| Crystal | Space group | System | Functional | V/N [Å3/atom] | expt. |
|---|---|---|---|---|---|
| Mg4HfSiO8 | C2/m | at 4 GPa | DFT-PBE | 10.7 | - |
| K3NaCr2O8 | P-3m1 | +3% uniaxial strain along [0001] | DFT (r2SCAN) | 16.0 | unstrained K3NaCr2O8 (P-3m1): volume 15.97 Å³/atom (diffraction) |